First-principles data

[r2SCAN+U] CdV2O10P2 [Fdd2, #43]: volume = 10.9 A^3/atom [measured: volume = 10.93 Å³/atom (diffraction)]
[r²SCAN] Ga5AgRh4 [P4/mmm, #123]: volume = 14.2 A^3/atom
[r²SCAN] YMg3Ag2 [P6/mmm]: volume = 21.6 A^3/atom
[r²SCAN] Zn2CuMgSr2 [Ibam, #72]: volume = 26.2 A^3/atom
[r²SCAN] MgEr2Ge2 [P4/mbm, #127]: volume = 21.6 A^3/atom
[r²SCAN] K3NdDy2O6 [C2/m]: volume = 16.6 A^3/atom
[r2SCAN+U+rVV10] MnTl3Rb3Cl8 [R-3m, #166]: volume = 34.2 A^3/atom
[r²SCAN] BaCuOsO5 [C2/c]: volume = 13.7 A^3/atom